Computed values

- PbMoO4 (P21/c): r2SCAN meta-GGA formation energy -1.9 eV/atom [lab value: PbMoO4 (I41/a): formation enthalpy = -1060 kJ/mol (solution calorimetry)]
- RaPtBi (P-6m2): r2SCAN+rVV10 formation energy -0.8 eV/atom
- KBe2Bi2 (I4/mmm): r2SCAN meta-GGA formation energy 0.0 eV/atom
- LaScSb2 (R-3m): r2SCAN meta-GGA formation energy -1.3 eV/atom
- La2MgO4 (P42/ncm): r2SCAN meta-GGA formation energy -3.4 eV/atom
- SnBi (Fm-3m): r2SCAN+rVV10 formation energy 0.1 eV/atom
- K2TlCo8Te8 (P4/mmm): r2SCAN meta-GGA formation energy -0.2 eV/atom
- Hf2Re4Si5 (Ibam): r2SCAN meta-GGA formation energy -0.5 eV/atom
- KNaTaWO6 (R-3m): r2SCAN meta-GGA formation energy -2.6 eV/atom
- YCo4Ga (Cmmm): revTPSS formation energy -0.2 eV/atom
- Nb5MoGeSb (Pmm2): r2SCAN meta-GGA formation energy -0.3 eV/atom
- MgBe2S3 (Cmc21): HSEsol formation energy -1.3 eV/atom
- sodium indate (R-3m): r2SCAN+rVV10 formation energy -1.9 eV/atom
- Sr2HfNbO6 (P21/c): r2SCAN+rVV10 formation energy -3.4 eV/atom
- W5SbO18(NO2) (Cm): r2SCAN+U formation energy -1.8 eV/atom
- Sc4N3 (I4/mmm): r2SCAN meta-GGA formation energy -1.8 eV/atom
- RbB4N4 (P-6m2): r2SCAN+rVV10 formation energy -1.2 eV/atom
- Tb2Ni6Al9Sn (P6/mmm): r2SCAN meta-GGA formation energy -0.6 eV/atom
- GaAlO3 (P63/mmc): HSE06 hybrid DFT formation energy -2.5 eV/atom
- Mg6ZnBe5Si6O24 (P1): r2SCAN meta-GGA formation energy -2.9 eV/atom
- Ac4Sn3 (I-43d), no spin: r2SCAN meta-GGA formation energy -0.9 eV/atom
- lanthanum disilicide (P6/mmm): DFT (PBEsol) formation energy -0.7 eV/atom [lab value: LaSi2 (I41/amd): formation enthalpy = -44.4 kcal/mol, or -0.642 eV/atom (298 K)]
- BiSiS3 (R-3): optB86b-vdW formation energy -0.5 eV/atom
- KLaSe2 (R-3m): r2SCAN+rVV10 formation energy -2.1 eV/atom